LaFeGa4Ge2 [P4/mmm] by DFT-r2SCAN -> compression modulus 80 GPa
Zn2InRuO6 [R3] by DFT-r2SCAN -> compression modulus 190 GPa
ZrTiVCrGe2 [P21/m] by DFT-r2SCAN -> compression modulus 127 GPa
V8Cr4Ni3Si [Cmmm] by DFT-r2SCAN -> compression modulus 184 GPa
Cu3SnO5 [P212121] by r²SCAN+U -> compression modulus 146 GPa
Ba4MnTi3(BO3)8 [R-3c] by r²SCAN+rVV10 -> compression modulus 111 GPa
NaVSe2 [R-3m] by r²SCAN+rVV10 -> compression modulus 55 GPa
ReCoB [Pnma] by DFT-r2SCAN -> compression modulus 374 GPa
Zn11P6S2 [I-43m] by r²SCAN+rVV10 -> compression modulus 79 GPa
cubic GaV4S8 by DFT-PBEsol -> compression modulus 90 GPa; vs experiment: bulk modulus 116.3 GPa (single crystal, 295 K, single-crystal synchrotron X-ray diffraction in a diamond anvil cell)
YCuO2 [P4/mmm] by DFT-r2SCAN -> compression modulus 164 GPa
Pa2AlC2 [I4/mmm] by DFT-PBEsol -> compression modulus 163 GPa